Calculated properties

alpha-Si$_{3}$N$_{4}$, -1.5% biaxial strain in (11-20), no Poisson relaxation; DFT-PBEsol; theoretical band gap: 4.46 eV; vs lab value: unstrained Si3N4 (P31c): optical gap = 5.6 eV (powder, diffuse reflectance edge)
ordered GeS$_{0.25}$Se$_{0.75}$ (Pm, no. 6), +0.5% strain applied along the [001] axis; HSE06@PBE; theoretical band gap: 1.17 eV; vs lab value: GeS0.25Se0.75 (alloy, Pnma): band gap = 1.27 eV (nanostructure, diffuse reflectance)